Calculated properties

1. IrPt2PdSi4 in Pm: DFT-PBEsol a 5.485 Å, lattice parameter b 3.551 Å, length of lattice vector c 5.984 Å, D_calc 11.41 g/cm^3, ⟨dNN⟩ 2.408 Å, lattice angle β of the conventional cell 90.20 deg
2. ScBAs2 in Amm2: DFT-PBEsol a 17.75 Å, lattice parameter b 5.595 Å, length of lattice vector c 5.591 Å, D_calc 4.919 g/cm^3, ⟨dNN⟩ 2.147 Å
3. ordered AlP0.75As0.25 in Cm, +3.6% biaxial strain parallel to (001): DFT-PBE a 13.51 Å, lattice parameter b 4.073 Å, length of lattice vector c 6.664 Å, D_calc 2.553 g/cm^3, ⟨dNN⟩ 2.419 Å, shortest center-to-vertex distance in the P coordination polyhedron 2.393 Å
4. ordered GaTe0.75Se0.25 in P3m1, uniaxial [0001] strain of +1%: r2SCAN+D3(BJ) a 3.994 Å, length of lattice vector c 16.90 Å, D_calc 5.269 g/cm^3, ⟨dNN⟩ 2.523 Å, shortest center-to-vertex distance in the Se coordination polyhedron 2.534 Å, d_max from Se to its first coordination shell 2.534 Å
5. GaP in P63/mmc, under an applied pressure of 1.5 GPa: rev-vdW-DF2 a 3.893 Å, D_calc 3.656 g/cm^3, ⟨dNN⟩ 2.248 Å, average distance from the P site to its 3 nearest neighbors 2.248 Å; vs lab value: GaP (zincblende, F-43m) at ambient pressure: density = 4.13 g/cm³ (300 K)
6. ordered W0.5Mo0.5S2, two-dimensional (2D) nanosheet: DFT-PBE a 3.185 Å, lattice parameter b 5.517 Å, ⟨dNN⟩ 2.414 Å, distance between the outermost atomic planes 3.135 Å, shortest center-to-vertex distance in the S coordination polyhedron 2.412 Å, d_max from S to its first coordination shell 2.420 Å
7. ScRu2 in P63/mmc: DFT-r2SCAN a 5.100 Å, length of lattice vector c 8.630 Å, D_calc 8.444 g/cm^3, ⟨dNN⟩ 2.673 Å, shortest center-to-vertex distance in the Ru coordination polyhedron 2.469 Å, d_max from Ru to its first coordination shell 2.639 Å; vs lab value: a = 5.195, c = 8.525 Å (MgZn2 type (C14))
8. LaYBr3Cl3 in P-6, +0.75% biaxial strain in the (0001) plane: DFT-PBE a 7.915 Å, length of lattice vector c 4.175 Å, D_calc 4.207 g/cm^3, ⟨dNN⟩ 2.932 Å, shortest center-to-vertex distance in the La coordination polyhedron 3.042 Å, d_max from La to its first coordination shell 3.142 Å
9. GeSi5 in P3m1: DFT-PBE a 3.896 Å, length of lattice vector c 9.542 Å, D_calc 2.820 g/cm^3, ⟨dNN⟩ 2.374 Å
10. Na2ZnBr4 in Pnma, -2.25% biaxial strain parallel to (001): DFT-r2SCAN a 14.15 Å, lattice parameter b 8.263 Å, length of lattice vector c 6.847 Å, D_calc 3.574 g/cm^3, ⟨dNN⟩ 2.552 Å, shortest center-to-vertex distance in the Na coordination polyhedron 2.893 Å; vs lab value: Na2ZnBr4 (Pnma): a = 14.463, b = 8.53, c = 6.766 Å (diffraction, on the paper's own axes)
11. Ca3Au8 in Im-3m, at 4.5 GPa: DFT-r2SCAN a 9.756 Å, D_calc 12.13 g/cm^3, ⟨dNN⟩ 2.822 Å, shortest center-to-vertex distance in the Ca coordination polyhedron 3.054 Å, d_max from Ca to its first coordination shell 3.465 Å, relative change in volume ΔV/V0 -5.858 %
12. ordered WS1.5Te0.5 in Imm2: PBE+D3(BJ) a 3.234 Å, lattice parameter b 25.82 Å, length of lattice vector c 5.559 Å, D_calc 8.460 g/cm^3, ⟨dNN⟩ 2.458 Å